According to PBEsol, at the ground state's structure, Al1 N1 O6 Si2 Sr2 (space group P4̄2₁m, #113) has an estimated energy separation from the Ce³⁺ 5d state to the conduction band minimum of 0.49 eV. According to r2SCAN+rVV10, a (001) slab of Ni1 Te3 (space group P2/m, #10) (no spin) has a work function of 4.7 eV. At the r2SCAN level, G-phase Mg₆Ni₁₆Si₇ shows a formation energy from the elements of -0.5 eV atom⁻¹. According to r2SCAN, Ba23 Bi15 N1 O64 Sr1 (space group R3m, #160) has a formation energy from the elements of -1.9 eV atom⁻¹. According to PBEsol, In2 Ir1 Li1 (space group Fm3̄m, #225) has an atomic volume of 17 A^3/atom. Experimentally, it has a volume of 16.88 Å³/atom (diffraction). According to r2SCAN, Ba2 Nb4 O7 (space group P4/mmm, #123) has an incompressibility of 163 GPa. According to r2SCAN, Ge1 Sc2 (space group Pnma, #62) has a calculated electronic band gap of 0.0 eV. At the r2SCAN+rVV10 level, a (102) slab of Ca6 Sn13 Te20 (space group P4/mmm, #123) (remark: perhaps lowered by a distortion) shows a surface energy σ of 0.4 J m⁻².